Formula  Symmetry  Theory  Cell volume per atom [A^3/atom]  experiment
cesium tantalum telluride (Cs<sub>2</sub>TaTe<sub>3</sub>)  Imm2  PBE  41.4  -
cobalt monoboride  Cmcm  r2SCAN  7.6  CoB (Pnma): volume = 7.86 Å³/atom (diffraction)
Cs3PdSn3Bi  P21/m  PBE  44.5  -
alpha-yttrium trialuminide  -  r2SCAN  19.6  -
Sc-Ni-In compound ScNiIn<sub>2</sub>  Cmcm  r2SCAN  19.0  -
CaPd2Zn3  P6/mmm  r2SCAN  17.3  -
titanium indium boride (Ti<sub>2</sub>InB<sub>2</sub>)  P6<sub>3</sub>/mmc  r2SCAN  12.9  -
FeThI5Br  Cc  r2SCAN+U  42.7  -
nickel telluride (Ni<sub>2</sub>Te)  P4/nmm  r2SCAN+rVV10  15.2  -
Sc-Pt-Ga compound Sc<sub>4</sub>Pt<sub>7</sub>Ga<sub>6</sub>  Im-3m  PBE  16.8  -
magnesium sulfide (MgS<sub>3</sub>)  P-42<sub>1</sub>m  r2SCAN  30.4  -
RuBaPF  P4/nmm  PBE  19.8  -
strontium iridium tantalum oxide (Sr<sub>2</sub>IrTaO<sub>6</sub>)  I4/m  r2SCAN  12.6  -
Li3Pd2Ag4Al3  I4/mmm  r2SCAN  14.8  -
AlCsTeS  P-1  HSEsol  36.4  -
cesium potassium tin iodide (CsKSnI<sub>6</sub>)  I-4  r2SCAN+rVV10  42.3  -
calcium lanthanum fluoride (CaLaF<sub>5</sub>)  I-4m2  r2SCAN  13.0  -
otavite (cadmium(II) carbonate)  -  PBE0  11.6  volume = 11.39 Å³/atom (diffraction)
Ce-Mg-Zn compound CeMg<sub>8</sub>Zn  Cm  r2SCAN  22.5  -
TlCr5Te6Se2  C2/m  PBE  25.7  -
Li-Sn compound LiSn  R-3  r2SCAN  24.4  LiSn (P2/m): volume = 20.53 Å³/atom (diffraction)
cesium hafnium sulfide (Cs<sub>2</sub>HfS<sub>3</sub>)  C2/m  PBE  39.2  -
titanium tantalum carbide (TiTaC<sub>2</sub>)  I4<sub>1</sub>/amd  r2SCAN  10.6  -
TaICl3  Immm  r2SCAN+rVV10  28.0  -